Simulation summary

Al6 Ti1 W1 [C2/m] by PET-OMat-S (machine-learned potential) => volume 15 Å³/atom
Nb2CAl MAX phase [P63/mmc] by AM05 => volume 14 Å³/atom
Co1 Hf1 Ni1 Si2 [I4̄m2], -2.4% biaxial strain parallel to (001) by PBEsol => volume 13 Å³/atom
Cr3 N2 Ti1 [Imm2] by PET-OMat-S (machine-learned potential) (remark: doubtful: it relaxed to a cell whose proportions differ from the given one's by over 8%) => volume 11 Å³/atom
hcp Mg [P6₃/mmc], at 6 GPa by MEAM (force field) => volume 21 Å³/atom; vs experiment: Mg (P63/mmc) at ambient pressure: volume 23.24 Å³/atom (diffraction)
Zr2CrB2 [P4/mbm], +3% biaxial strain in the (001) plane by PBE (remark: not the ground state) => volume 14 Å³/atom
W5Mo2 [Fmmm], +1.5% biaxial strain in the (001) plane by PBE => volume 16 Å³/atom
O6 Pb2 Ru1 Sn1 [C2/m] by PBEsol => volume 13 Å³/atom
rock-salt ZrN [Fm3̄m], +0.75% [001] uniaxial strain by PBEsol => volume 12 Å³/atom; vs experiment: unstrained ZrN (Fm-3m): volume 11.99 Å³/atom (diffraction)
cubic NbN by PBE => volume 11 Å³/atom; vs experiment: volume 10.47 Å³/atom (diffraction)
Cd2 Na6 Zn1 [C2/m] by LDA => volume 26 Å³/atom
O6 Ru1 Sr2 Ti1 [P4/mmm], at 10 GPa by r²SCAN (remark: doubtful) => volume 12 Å³/atom
AgGaSeTe [P4/mmm] by PET-OMAD-S (machine-learned potential) => volume 22 Å³/atom
In1 Li1 O2 [I4₁/amd] by AM05 => volume 11 Å³/atom
TiNbO4 [I-4m2], +2.4% biaxial strain in the (001) plane by MACE-MPA-0 (machine-learned potential) => volume 13 Å³/atom
Ge1 Pt3 Si2 Ti3 [P6̄2m], +1% biaxial strain parallel to (0001) by r²SCAN => volume 15 Å³/atom
Na1 S1 [Fm3̄m], at 6 GPa by r²SCAN => volume 19 Å³/atom; vs experiment: Na1 S1 (R-3m) at ambient pressure: volume 26.23 Å³/atom (diffraction)
Ba4As3 [I-43d] by SevenNet-0 (machine-learned potential) => volume 37 Å³/atom
F4 Mn1 Ni1 [P4/nbm] by vdW-DF2 => volume 12 Å³/atom
Ga1 Ge1 O6 Si1 [P2] by PBE+D3(BJ) => volume 17 Å³/atom
cubic CeO₂, -1% biaxial strain parallel to (111) by SevenNet-0 (machine-learned potential) => volume 13 Å³/atom; vs experiment: unstrained CeO2 (Fm-3m): volume 13.20 Å³/atom (diffraction)
rock-salt RbCl [Fm-3m], +1.5% biaxial strain in the (001) plane by PET-MAD-S 1.6 (machine-learned potential) => volume 37 Å³/atom; vs experiment: unstrained RbCl (Fm-3m): volume 35.63 Å³/atom (diffraction)
ordered SnZr₀.₅Ti₀.₅O₃ [P4mm] by r²SCAN => volume 14 Å³/atom
Ag2 Cu2 O1 S1 [Cmm2] by SevenNet-l3i5 (machine-learned potential) (remark: doubtful: it relaxed to a cell whose proportions differ from the given one's by over 8%) => volume 18 Å³/atom